{"compound": "Cd1 Li2 S4 Si1", "space_group": "#82", "method": "HSE06", "computed energy gap [eV]": 4.35, "observed": "Cd1 Li2 S4 Si1 (orthorhombic, Pmn21): band gap = 3.76 eV"}
{"compound": "Ag2 Mg1 S1 Se3 Si1", "space_group": "#8", "method": "HSE06", "computed energy gap [eV]": 1.91}
{"compound": "C10H8N2O2S", "space_group": "P-1", "method": "HSE06", "computed energy gap [eV]": 3.66}
{"compound": "Ag1 Ge4 La2 Rh3", "space_group": "#115", "method": "HSE06", "computed energy gap [eV]": 0.00}
{"compound": "H1 I1 Si2", "space_group": "#4", "method": "HSE06", "computed energy gap [eV]": 1.84}
{"compound": "As1 Ni4", "space_group": "#87", "method": "r²SCAN", "computed energy gap [eV]": 0.00}
{"compound": "FeNi9Ga2", "space_group": "P4/mmm", "method": "r²SCAN", "computed energy gap [eV]": 0.00}
{"compound": "Bi1 Cu1 P2 Se6", "space_group": "#163", "method": "HSE06", "computed energy gap [eV]": 1.69, "observed": "band gap = 1.2 eV (powder, 295 K, diffuse reflectance)"}
{"compound": "Ba2 Mo1 O6 Sr1", "space_group": "#14", "method": "HSE06", "computed energy gap [eV]": 3.61}
{"compound": "Ac2 Pr1 Rb3 Se6", "space_group": "#12", "method": "HSE06", "remark": "4f levels left out", "computed energy gap [eV]": 3.05}
{"compound": "Mn2RhSe4", "space_group": "C2/m", "method": "HSE06", "computed energy gap [eV]": 0.00}
{"compound": "Cr1 Mn2 Na3 Te6", "space_group": "#12", "method": "HSE06", "computed energy gap [eV]": 0.00}